{"compound": "FeF2", "space_group": "C2/m", "system": "(110) surface, 12.0 Å film", "method": "GGA-PBEsol", "remark": "not the ground state", "magnetic moment per atom [μB/atom]": 1.33}
{"compound": "TaIr5", "space_group": "Cmmm", "system": "(010) face, 5.8 Å thick layer", "method": "r²SCAN", "mean density of states in a window of roughly ±0.2 eV centred on EF [states/eV per atom]": 0.871}
{"compound": "Mg3AuZn2", "space_group": "P4/mmm", "system": "(110) surface, 7.0 Å film", "method": "BEEF-vdW", "work function [eV]": 4.22}
{"compound": "MgYCuP2", "space_group": "P3m1", "system": "(11-20) face, 16.0 Å thick layer", "method": "WC", "electron affinity χ [eV]": 3.16}
{"compound": "CaPd6Bi", "space_group": "P4/mmm", "system": "Ti substituting for Ca, 1 in 4", "method": "r²SCAN", "unit-cell edge length a [Å]": 4.071, "cell parameter along the c axis [Å]": 8.120, "average distance from the dopant site to its 12 nearest neighbors [Å]": 2.782, "relative change in mean atomic volume [%]": -1.818}
{"compound": "Li2PbGeSe4", "space_group": "I-42m", "method": "HSE", "ΔEf [eV per atom]": -0.82}
{"compound": "Ca2Zn3Ga4Si", "space_group": "P-4m2", "system": "neutral Zn vacancy (5-fold site), 30-atom supercell, elemental reference states", "method": "PET-MAD-S 1.6 (machine-learned potential)", "E_f [eV]": 0.96}
{"compound": "perovskite scandium chromite", "experiment": "ordered moment 2.7 μB (for Cr, 1.5 K, neutron powder diffraction)", "method": "r²SCAN", "remark": "not the ground state", "maximum spin magnetic moment on a single atom [μB]": 2.521}